First-principles data

- Cu₃SeS₂ [R3̄m, rhombohedral]: DFT (r2SCAN) volume 18 Å3/atom
- Ga [Fm-3m]: DFT (r2SCAN) volume 18 Å3/atom [experiment: Ga (Cmcm): volume 18.68 Å³/atom (257 K, diffraction)]
- ZnPd3Se4 [P-43n]: DFT (r2SCAN) volume 20 Å3/atom
- Ag₃Rb₄O₂ [P321, trigonal]: r2SCAN+rVV10 volume 27 Å3/atom
- InSbTe [P3̄m1, trigonal]: r2SCAN+rVV10 volume 30 Å3/atom
- cubic Laves phase Cr₂Ta: r2SCAN+rVV10 volume 14 Å3/atom [experiment: Cr2Ta (P63/mmc): volume 14.11 Å³/atom (diffraction)]
- Al₂Zr₃ [P4/mbm, tetragonal]: DFT (r2SCAN) volume 21 Å3/atom
- TlCu3O2 [P-3m1]: r2SCAN+U volume 16 Å3/atom
- MoV₃NbTi [R3m, rhombohedral]: DFT-PBEsol volume 15 Å3/atom
- CaCu2O4 [I41/a]: DFT (r2SCAN) volume 11 Å3/atom
- Ta₂GeTe [P6̄m2, hexagonal]: r2SCAN+rVV10 volume 19 Å3/atom
- GaSc₂S₄ [R3̄m, rhombohedral]: DFT (r2SCAN) volume 25 Å3/atom